We ran DFT (r2SCAN) on orthorhombic Ag₃H₄LiPd₂ (Amm2) (+2% uniaxial strain along [100], other dimensions held) and found that its avg. NN distance rNN is 1.821 angstrom, its shortest Pd nearest-neighbour distance is 1.677 angstrom and its longest Pd bond length in the first coordination shell is 1.705 angstrom.
We ran PBEsol+D3 on a 2D sheet of gallium telluride (+4% uniaxial strain in its plane, at right angles to a shortest lattice vector) and found that its calculated VBM–CBM gap is 1.64 eV.
When Fe3GaB (Pm-3m) (no spin) is calculated with WC (remark: doubtful), the DOS within ~0.4 eV of EF is 1.512 states/eV per atom.
We ran DFT (PBEsol) on tetragonal Sc₂CH₂ (I-4m2) and found that its electron effective mass is 2.04 m_e.
When tetragonal RuW (P4/mmm) is calculated with PW91 (remark: without LO-TO splitting), the maximum zone-center phonon frequency (no LO-TO splitting) is 199 cm⁻¹.
We ran DFT (PBEsol) on IrPt2NiSi4 (Pm) (-4.5% biaxial strain in the (001) plane) and found that its DOS within ~0.2 eV of EF is 0.272 states/eV per atom, its total energy per atom referenced to zero strain is 66.29 meV/atom and its average of the two in-plane principal stresses (tension taken as positive) is -17.48 GPa.
We ran AM05 on wurtzite gallium nitride and found that its calculated VBM–CBM gap is 2.01 eV. Measurements on GaN (P63mc) find a band gap of 3.4 eV (hexagonal).
When trigonal Pb₂SeTe (P3m1) is calculated with DFT (r2SCAN), the volume per atom is 40.1 Å³/atom.
When a 2D sheet of BiInSb₄Te₉ (-0.8% biaxial strain in its plane) is calculated with DFT (PBEsol), the avg. NN distance rNN is 2.979 angstrom, the separation of the outermost nuclei along the surface normal is 7.456 angstrom, the shortest Sb nearest-neighbour distance is 2.914 angstrom and the longest Sb bond length in the first coordination shell is 3.164 angstrom.
We ran DFT (LDA) on trigonal Cd₃Se₂Te (P3m1) (remark: without LO-TO splitting) and found that its maximum zone-center phonon frequency (no LO-TO splitting) is 197 cm⁻¹.
When GaAl2P3 (P3m1) is calculated with DFT (LDA), the electron effective mass is 0.33 m_e.
When CdHgSSe (P3m1) (-2% biaxial strain in the (0001) plane) is calculated with optB88-vdW (remark: without LO-TO splitting), the maximum zone-center phonon frequency (no LO-TO splitting) is 247 cm⁻¹.
We ran DFT (PBEsol) on fluorite-type PtAl2 (Fm-3m) and found that its lowest ω_opt(Γ) (< 0 if imaginary) is 239.1 cm⁻¹.
We ran DFT (LDA) on rhombohedral CoNi₄Si₁₀ (R-3m) (+0.75% uniaxial strain along [0001]) and found that its DOS within ~0.4 eV of EF is 0.224 states/eV per atom, its total energy per atom referenced to zero strain is 0.598 meV/atom and its uniaxial stress (+ tensile, − compressive) is 1.860 GPa.
When monoclinic Al₃In₂N₈Sc₃ (C2/m) (C2/m order with 33% unlike pairs) is calculated with HSEsol, the calculated Eg^dir is 2.804 eV.
We ran Stillinger-Weber (force field) on 4H-ZnS (P63mc) (+0.8% biaxial strain in the (0001) plane) and found that its volume per atom is 19.9 Å³/atom. Experiment gives unstrained ZnS (4-layer polytype, P63mc) a volume of 19.81 Å³/atom (diffraction).
When InLiO (P4/mmm) is calculated with DFT (LDA) (remark: doubtful: it includes the strain energy of another functional's geometry), the ΔHf is -1.35 eV per atom.
When orthorhombic BCo₂Ni (Pnma) (+0.75% biaxial strain in the (001) plane) is calculated with DFT (PBEsol), the net magnetic moment μ is 0.61 Bohr magnetons per atom.
We ran DFT (r2SCAN) on tetragonal Ca₂FeNbO₆ (P4/mmm) (remark: doubtful: it includes the strain energy of another functional's geometry) and found that its ΔHf is -2.79 eV per atom.
We ran HSEsol on monoclinic AlGaN₂ (Cm) and found that its calculated VBM–CBM gap is 3.99 eV.
When HfTiN2 (P-6m2) is calculated with PW91 (remark: doubtful), the average band velocity magnitude at EF is 4.005 10⁵ m/s.
We ran DFT (PBE) on bcc indium and found that its DOS within ~0.2 eV of EF is 0.470 states/eV per atom, its average band velocity magnitude at EF is 14.52 10⁵ m/s, its elastic stiffness coefficient c11 is 35.78 GPa, its elastic stiffness coefficient c12 is 36.67 GPa and its elastic stiffness coefficient c44 is 9.49 GPa.
We ran revPBE on fcc cobalt and found that its DOS within ~0.2 eV of EF is 1.119 states/eV per atom, its average band velocity magnitude at EF is 3.847 10⁵ m/s, its degree of spin polarisation around EF is -73.44 % and its maximum local spin moment is 1.685 μ_B. Experimentally, Co (cubic close-packed (fcc), nanocrystalline, Fm-3m) has an ordered moment of 1.8 μB (film, 21.6 nm, for Co, 300 K, SQUID magnetometry).
When orthorhombic tantalum pentoxide (Pmmn) (+0.75% uniaxial strain along [010]) is calculated with DFT (PBEsol), the volume per atom is 13.9 Å³/atom. Measurements on unstrained Ta2O5 (Pmmm) find a volume of 12.73 Å³/atom (diffraction).
We ran GW (G0W0@PBE) on tetragonal MgO₂Zn (P4mm) and found that its calculated Eg^dir is 4.712 eV. As measured, MgO2Zn (alloy, P63mc) has a band gap of 4.5 eV (film).
When cubic indium phosphide (F-43m) (+2% uniaxial strain along [111], other dimensions held) is calculated with DFT (PBEsol), the avg. NN distance rNN is 2.559 angstrom, the shortest P nearest-neighbour distance is 2.559 angstrom and the longest P bond length in the first coordination shell is 2.575 angstrom.
When quartz (silica) (P3₂21) is calculated with DFT (PBE), the calculated Eg^dir is 6.144 eV. As measured, SiO2 (P42/mnm) has an optical gap of 8.75 eV (single crystal, 290 K, optical absorption threshold).
When tetragonal Ga₂InP₃ (I-4m2) is calculated with hybrid DFT (HSE06), the calculated Eg^dir is 2.157 eV.
When cubic lanthanum hexaboride (Pm-3m) (-1.5% uniaxial strain along [001]) is calculated with optB88-vdW, the DOS within ~0.2 eV of EF is 0.119 states/eV per atom, the total energy per atom referenced to zero strain is 3.381 meV/atom and the uniaxial stress (+ tensile, − compressive) is -7.128 GPa.
We ran PET-MAD-S 1.6 (machine-learned potential) on monoclinic CdO₈W₂Zn (P2) (+0.8% biaxial strain in the (100) plane) and found that its total energy per atom referenced to zero strain is 0.935 meV/atom and its average of the two in-plane principal stresses (tension taken as positive) is 1.574 GPa.
We ran RPBE on orthorhombic AlAs₂Ga₂P (Imm2) (-1% biaxial strain in the (001) plane) and found that its electron effective mass is 0.07 m_e.
We ran DFT (PBE) on rhombohedral CO₈Ti₃ (R3m) and found that its calculated Eg^dir is 2.729 eV.